Simulation summary

Within WC, the (101) facet of NbRh5In4 (P4/mmm) (11.9 Å thin film) is found to have a theoretical band gap E_g of 0.0 eV.

Within DFT-HSE06, TiIn (Pmma) is found to have a theoretical band gap E_g of 0.0 eV.

The (11-20) facet of Ca3STe2 (P-3m1) (4.3 Å thin film) was studied in SCAN+rVV10, where its theoretical band gap E_g equals 2.8 eV.

NiZn13 (C2/m) was studied in DFT-HSE06, where its theoretical band gap E_g equals 0.0 eV.

When bulk FeGe (hexagonal kagome (CoSn type), P6/mmm) is measured, the band gap is 0 eV (metallic, no gap). The (10-11) facet of B35 FeGe (10.6 Å thin film) was studied in DFT-HSE06, where its theoretical band gap E_g equals 0.0 eV.

Within HSE06+D3, TiSe3 (P2_1/m) is found to have a theoretical band gap E_g of 0.6 eV.

Within DFT-PBEsol, the (100) facet of PdNiP (P4/nmm) (3.6 Å thin film) is found to have a theoretical band gap E_g of 0.0 eV.

Experiment gives bulk MgCu2SiS4 (Pmn21) a band gap of 3.2 eV (powder, UV/Vis/NIR diffuse reflectance). The (100) surface of MgCu2SiS4 (I-42m) (10.8 Å film) was studied in DFT-HSE06, where its theoretical band gap E_g equals 2.4 eV.